PET-OMAD-S (machine-learned potential) predicts that Li5PS4Cl2 (No. 38) has a formation energy of -1.26 eV/atom.
In experiments on BiTeCl (P63mc), the formation enthalpy is -0.5709 eV/atom (298 K, from decomposition vapour pressure data). r2SCAN+D3(BJ) gives bismuth tellurochloride (No. 186) a formation energy of -0.71 eV/atom.
DFT-PBE predicts that BaSrZr2O6 (No. 65) has a formation energy of -3.27 eV/atom.
PET-OMat-S (machine-learned potential) predicts that IrNi4Si10 (Immm) has a formation energy of -0.39 eV/atom.
PET-OMat-S (machine-learned potential) predicts that InC6 (P6/mmm) has a formation energy of 0.06 eV/atom.
DFT-PBEsol predicts that Y2Ru3Fe3Si4 (No. 10) has a formation energy of -0.65 eV/atom.
PET-OMAD-S (machine-learned potential) gives Ga5AlAs6 (No. 25) a formation energy of -0.33 eV/atom.
DFT-PBE predicts that ordered TlCl0.5Br0.5 (No. 166) (remark: doubtful: it includes the strain energy of another functional's geometry) has a formation energy of -0.99 eV/atom.
MACE-MPA-0 (machine-learned potential) predicts that NiAg (No. 65) has a formation energy of 0.33 eV/atom.
MACE-MPA-0 (machine-learned potential) gives WCrGe2Si2 (No. 38) a formation energy of -0.09 eV/atom.
DFT-r2SCAN predicts that TaGeSi (No. 107) has a formation energy of -0.24 eV/atom.
DFT-PBE gives In2NSb (No. 31) a formation energy of 0.18 eV/atom.
DFT-PBEsol predicts that GeSc2Se2Te2 (No. 119) has a formation energy of -0.98 eV/atom.
DFT-r2SCAN gives HfSSe (No. 164) (P-3m1 order with 38% unlike pairs) (remark: doubtful: it includes the strain energy of another functional's geometry) a formation energy of -1.69 eV/atom.
DFT-r2SCAN predicts that TaWMo2 (P2/m) (remark: doubtful: it includes the strain energy of another functional's geometry) has a formation energy of -0.08 eV/atom.
DFT-PBE gives Cs2MnNiI6 (No. 164) a formation energy of -0.92 eV/atom.
DFT (LDA) predicts that Ga3Al2Sb5 (R3m) (remark: doubtful: it includes the strain energy of another functional's geometry) has a formation energy of -0.12 eV/atom.
PBEsol+D3(BJ) gives BaZnC2O6 (No. 166) a formation energy of -1.94 eV/atom.
PBE+rVV10L gives SnPtTe4 (No. 156) a formation energy of -0.25 eV/atom.
revPBE gives MgCdZn6S8 (No. 111) (remark: doubtful: it includes the strain energy of another functional's geometry) a formation energy of -0.82 eV/atom.
optB88-vdW predicts that ScMnCo (Amm2) (remark: doubtful: it includes the strain energy of another functional's geometry) has a formation energy of -0.33 eV/atom.
DFT-PBE gives Na2TaNbO6 (No. 123) a formation energy of -2.59 eV/atom.
DFT-PBEsol predicts that Pb3O2S (No. 164) has a formation energy of -0.81 eV/atom.
DFT (LDA) gives SbInSe2Te (R3m) (remark: doubtful: it includes the strain energy of another functional's geometry) a formation energy of -0.27 eV/atom.